DFT results

* CrPt2Au (space group P4/mmm): r²SCAN atomic volume 15.4 Å3/atom
* Y8PTe4Se3 (space group R-3m): r2SCAN+rVV10 atomic volume 26.2 Å3/atom
* K3Ce3HfSe8 (space group R-3m): r2SCAN+rVV10 atomic volume 31.9 Å3/atom
* IrPt2Au (space group R-3m): r²SCAN atomic volume 15.5 Å3/atom
* ScTiIr (space group P-62m): r²SCAN atomic volume 18.1 Å3/atom
* BaMo2H8 (space group Cm): r²SCAN atomic volume 10.1 Å3/atom
* MgNi3F8 (space group R-3m): r2SCAN+U+rVV10 atomic volume 11.2 Å3/atom
* ScHf5Ru4 (space group P4/mmm): r²SCAN atomic volume 18.1 Å3/atom
* Y3InTe2 (space group Immm): r2SCAN+rVV10 atomic volume 29.3 Å3/atom
* CsPb(BF4)3 (space group Cm): r²SCAN atomic volume 15.8 Å3/atom
* Ti2V2N3 (space group C2/m): r²SCAN atomic volume 10.1 Å3/atom
* BaSrMgSb2 (space group Cmc21): r2SCAN+rVV10 atomic volume 35.4 Å3/atom
* C19H14N4OS (space group P-1): r2SCAN+rVV10 atomic volume 9.8 Å3/atom
* Pd5PtSn4 (space group Immm): r²SCAN atomic volume 18.5 Å3/atom
* Ta2Fe (space group P-3m1): r²SCAN atomic volume 15.7 Å3/atom
* SbP4O12 (space group P-1): r²SCAN atomic volume 13.7 Å3/atom
* CsH (space group Cmcm): r2SCAN+rVV10 atomic volume 28.2 Å3/atom; vs measured: CsH (Fm-3m): volume = 32.40 Å³/atom (diffraction)
* TaNb4Sn (space group C2/m): r²SCAN atomic volume 18.6 Å3/atom
* NaPuSnCl6 (space group P-31c): r2SCAN+rVV10 atomic volume 28.3 Å3/atom
* SrNi2Ga2 (space group I4/mmm): r²SCAN atomic volume 18.2 Å3/atom
* Tb5DyN6 (space group C2/m): r²SCAN atomic volume 14.9 Å3/atom
* HoCuIn (space group P-62m): r²SCAN atomic volume 20.5 Å3/atom
* Li4Tl3Pb (space group I4/mmm): r²SCAN atomic volume 21.0 Å3/atom
* TiO2 (space group Pnma): r²SCAN atomic volume 11.4 Å3/atom; vs measured: TiO2 (P42/mnm): volume = 10.38 Å³/atom (diffraction)